Measurements on MgZn2O3 (alloy, P63mc) find a band gap of 3.99 eV (film, optical transmission). MgZn2O3 (space group C2221) was studied in HISS, where its calculated energy gap equals 4.18 eV.
Within optB88-vdW, Sb incorporated on the As sublattice in orthorhombic AsCdPSn (space group I2<sub>1</sub>2<sub>1</sub>2<sub>1</sub>, no. 24) (on 1 of 8 sublattice sites) (remark: doubtful: it includes the strain energy of another functional's geometry) is found to have a substitutional energy of 0.41 eV.
In experiments on AsIn (F-43m), the volume is 27.79 Å³/atom (diffraction). wurtzite AsIn (space group P6<sub>3</sub>mc, no. 186) was studied in GFN1-xTB (tight binding), where its volume equals 28.1 Å³/atom.
Within r2SCAN meta-GGA, a (0 1 0) slab of monoclinic Cd3SSeTe (space group Cc, no. 9) (3.8 Å thick layer) is found to have an E<sub>surf</sub> of 0.26 J m⁻².
Fe incorporated on the Ru sublattice in cubic GaRu<sub>2</sub>V (space group Fm-3m, no. 225) (on 1 of 16 sublattice sites) was studied in DFT (PBEsol), where its DOS near E<sub>F</sub> (about ±0.4 eV) equals 0.328 states/eV per atom.
Within r2SCANh+SOC, a neutral Te interstitial in Sc2Te3 (space group C2/m) (30-atom cell) is found to have a calculated maximum gap around the Fermi energy of 0.721 eV and a calculated energy gap between occupied and unoccupied states of 0.721 eV.
Within SCAN, a neutral Sc vacancy in Sc2HfPt9 (space group P4/mmm) (24-atom cell, from the pure elements) (remark: doubtful: it includes the strain energy of another functional's geometry) is found to have an E<sub>f</sub> of 6.10 eV.
Ir incorporated on the Pt sublattice in orthorhombic CoPtTiW (space group Pmmm, no. 47) (on 1 of 8 sublattice sites) was studied in SevenNet-l3i5 (machine-learned potential) (remark: doubtful: it relaxed to a cell whose proportions differ from the given one's by over 8%), where its substitutional energy equals 0.18 eV.
Within GAM, the neutral Sb vacancy (site 1 of 6) in monoclinic AsGa<sub>2</sub>In<sub>5</sub>Sb<sub>6</sub> (space group Cm, no. 8) (42-atom cell, chemical potentials of the pure elements) (remark: doubtful: it includes the strain energy of another functional's geometry) is found to have an E<sub>f</sub> of 1.07 eV.
Within HISS, monoclinic AuBaCaClO<sub>2</sub> (space group P2/m, no. 10) is found to have a speed of sound (longitudinal, polycrystalline) of 3.745 km s⁻¹, a v<sub>t</sub> (polycrystal) of 1.915 km s⁻¹ and a Debye temperature from elastic wave velocities of 226.8 K.
The (100) facet of orthorhombic CrMo<sub>4</sub>W<sub>4</sub> (space group Fmmm, no. 69) (t<sub>film</sub> = 8.8 Å) was studied in r2SCAN meta-GGA, where its E<sub>surf</sub> equals 3.24 J m⁻².
tetragonal Ag<sub>3</sub>La<sub>5</sub> (space group P4/mmm, no. 123) was studied in HSE06 hybrid DFT, where its DOS near E<sub>F</sub> (about ±0.4 eV) equals 1.012 states/eV per atom.
Within LAK, cubic PdPt<sub>3</sub>Sn<sub>8</sub> (space group Pm-3m, no. 221) (remark: doubtful) is found to have a DOS near E<sub>F</sub> (about ±0.4 eV) of 0.367 states/eV per atom.
Within r2SCAN+D3(BJ), the (111) facet of cubic In<sub>2</sub>OSc<sub>6</sub> (space group Fm-3m, no. 225) (t<sub>film</sub> = 15.4 Å) is found to have an E<sub>vac</sub> − E<sub>F</sub> of 3.89 eV.
Within DFT (PBEsol), tetragonal AuCu<sub>4</sub> (space group I4/mmm, no. 139) is found to have a volume of 12.6 Å³/atom.
The (10-11) facet of trigonal Mg<sub>2</sub>O<sub>8</sub>P<sub>2</sub>Sr (space group P-3, no. 147) (t<sub>film</sub> = 7.8 Å) was studied in HSE12s, where its calculated energy gap equals 6.25 eV.
monoclinic H<sub>2</sub>Hf<sub>2</sub>I<sub>2</sub>SeTe (space group Pm, no. 6) was studied in r2SCAN+D3(BJ)+SOC (remark: doubtful: it includes the strain energy of another functional's geometry), where its ΔH<sub>mix</sub> relative to HfTeHI (R3m) and HfSeHI (R3m) equals 2.846 meV/atom.
Within PET-OMat-S (machine-learned potential), BaNi2Ge (space group P63/mmc) is found to have a lowest optical phonon frequency at Γ (imaginary shown as negative) of 35.76 cm⁻¹.
Hg4Mg8Te7SSe4 (space group P3m1) was studied in r2SCAN meta-GGA (remark: doubtful: it includes the strain energy of another functional's geometry), where its ΔH<sub>mix</sub> relative to HgMg<sub>2</sub>S<sub>2</sub>Se (P3m1) and HgMg<sub>2</sub>Te<sub>2</sub>Se (P3m1) equals 0.591 meV/atom.
Within HISS, monoclinic ordered In<sub>0.2</sub>Ga<sub>0.8</sub>P<sub>0.4</sub>Sb<sub>0.6</sub> (space group Cm, no. 8) (remark: doubtful: the average over energy may be far from the value at the Fermi level itself, and can even change the other way) is found to have a DOS near E<sub>F</sub> (about ±0.4 eV) of 0.005 states/eV per atom.
The (0001) facet of hexagonal Au<sub>3</sub>MgPd<sub>3</sub> (space group P6<sub>3</sub>/m, no. 176) (t<sub>film</sub> = 9.3 Å) was studied in PET-OMat-S (machine-learned potential), where its E<sub>surf</sub> equals 0.92 J m⁻².
As incorporated on the Te sublattice in hexagonal ordered NbSe<sub>1.5</sub>Te<sub>0.5</sub> (space group P-6m2, no. 187) (on 1 of 6 sublattice sites) was studied in PET-OMat-S (machine-learned potential) (remark: doubtful: it includes the strain energy of another functional's geometry), where its substitutional energy equals 0.66 eV.
Within HSE06 hybrid DFT, Ti incorporated on the Sc sublattice in monoclinic LiO<sub>6</sub>RuSc<sub>2</sub> (space group P2<sub>1</sub>/c, no. 14) (on 1 of 8 sublattice sites) (remark: not the ground state) is found to have a substitutional energy of 0.58 eV.
Within r2SCAN meta-GGA, the (10-10) facet of rhombohedral AgAu<sub>2</sub>RhSc<sub>4</sub> (space group R-3m, no. 166) (t<sub>film</sub> = 5.4 Å) is found to have an E<sub>surf</sub> of 1.36 J m⁻².